Experimentally, unstrained Ti2O3 (corundum, R-3c) has a band gap of 0.1 eV (earlier experiment). GFN1-xTB (tight binding) predicts that corundum-type Ti2O3 (R-3c) (+3% biaxial strain in the (0001) plane, other dimensions held) has a theoretical band gap of 0.00 eV.
HSEsol predicts that rhombohedral B<sub>2</sub>AsSb (No. 160) (+2% strain applied along the [0001] axis) has a theoretical band gap of 1.15 eV.
HSE06@PBE predicts that monoclinic Cd<sub>2</sub>P<sub>2</sub>O<sub>7</sub> (No. 12) (at 3 GPa) has a theoretical band gap of 4.97 eV.
DFT-r2SCAN gives rhombohedral Al<sub>2</sub>B<sub>3</sub>As<sub>5</sub> (No. 160) a theoretical band gap of 0.70 eV.
GFN1-xTB (tight binding) gives rhombohedral GeSi<sub>11</sub>C<sub>2</sub> (No. 160) (+2.4% biaxial (0001) strain at constant perpendicular cell length) a theoretical band gap of 0.00 eV.
HSE06@PBE gives KLaZr2O6 (I-42m) (-2.4% biaxial strain in the (001) plane) a theoretical band gap of 5.90 eV.
DFT-PBE gives iridium palladium nickel silicide (IrPdNi2Si4) (Pm) a theoretical band gap of 0.00 eV.
DFT-r2SCAN predicts that rhombohedral ScBiO<sub>3</sub> (No. 161) has a theoretical band gap of 3.53 eV.
In experiments on SiC (P63mc), the band gap is 3.26 eV (4H polytype). GLLB-SC predicts that 4H-SiC has a theoretical band gap of 3.64 eV.
rev-vdW-DF2 predicts that monoclinic TaVO<sub>5</sub> (No. 11) ((001) plane strained biaxially by +2.4%) has a theoretical band gap of 1.73 eV.
DFT-r2SCAN gives GeFCl (P4/nmm) a theoretical band gap of 2.80 eV.
Experiment gives unstrained BaZrO3 (cubic perovskite, Pm-3m) a band gap of 5.3 eV. optB88-vdW gives cubic BaZrO<sub>3</sub> ([001], [110] shear strain component = +2.25%) a theoretical band gap of 2.99 eV.
DFT-PBEsol gives rhombohedral Si<sub>4</sub>GeSn<sub>3</sub> (No. 160) ((0001) plane strained biaxially by +1.6%) a theoretical band gap of 0.00 eV.
DFT-PBE predicts that monoclinic Sc<sub>3</sub>YAl<sub>2</sub>N<sub>6</sub> (No. 8) has a theoretical band gap of 2.10 eV.
In experiments on CsSb (P212121), the band gap is 0.8 eV. rev-vdW-DF2 predicts that hexagonal CsSb (No. 194) has a theoretical band gap of 0.00 eV.
DFT-r2SCAN predicts that tetragonal Sr<sub>2</sub>TiRuO<sub>6</sub> (No. 87) (+1.5% strain applied along the [001] axis) has a theoretical band gap of 0.00 eV.
DFT-HSE06 predicts that cubic Sr<sub>2</sub>AgO<sub>6</sub>I (No. 225) has a theoretical band gap of 0.78 eV.
DFT (LDA) predicts that tetragonal NbZrCN (No. 123) (at 16 GPa) has a theoretical band gap of 0.00 eV.
DFT-PBE gives Ti3Nb3C4 (P-3m1) a theoretical band gap of 0.00 eV.
DFT-r2SCAN predicts that orthorhombic KNaFeF<sub>4</sub> (No. 38) (at the lattice parameters of KNaMnF<sub>4</sub>) has a theoretical band gap of 1.22 eV.
HSE06@PBE predicts that orthorhombic Pb<sub>2</sub>HfSnO<sub>6</sub> (No. 25) (uniaxial ε_[100] = +1.6%, ε<sub>⊥</sub> = 0) has a theoretical band gap of 3.49 eV.
HSE06@PBE gives CdInAlO4 (Imma) (+4.5% biaxial strain in the (001) plane) a theoretical band gap of 2.57 eV.
rSCAN gives tetragonal SbTiO<sub>3</sub> (No. 99) a theoretical band gap of 0.00 eV.
PBE0@PBE predicts that ordered CdIn0.5Ga0.5AlO4 (Pm) has a theoretical band gap of 3.11 eV.
HSE06@PBE gives trigonal CdZnS<sub>2</sub> (No. 156) a theoretical band gap of 2.36 eV.
Measurements on LiBr (NaCl structure, Fm-3m) at ambient pressure find a band gap of 7.6 eV. DFT-HSE06 gives rock-salt LiBr (at 1 GPa) a theoretical band gap of 6.38 eV.
DFT-HSE06 predicts that rhombohedral HgZnSe<sub>2</sub> (No. 160) has a theoretical band gap of 0.66 eV.
DFT-HSE06 gives orthorhombic Sn<sub>4</sub>GeSi<sub>3</sub> (No. 25) ((010) plane strained biaxially by +2.4%) a theoretical band gap of 0.20 eV.
revPBE predicts that a nanosheet of TaTe<sub>2</sub> has a theoretical band gap of 0.00 eV.
rev-vdW-DF2 predicts that WMoTe4 (P-6m2) has a theoretical band gap of 0.74 eV.
DFT-HSE06 gives orthorhombic CdAl<sub>2</sub>O<sub>4</sub> (No. 62) a theoretical band gap of 4.00 eV.
When unstrained MgTiO3 (geikielite, R-3) is measured, the band gap is 3.7 eV. HSEsol gives rhombohedral MgTiO<sub>3</sub> (No. 161) (at the lattice parameters of MgSiO<sub>3</sub>) a theoretical band gap of 5.30 eV.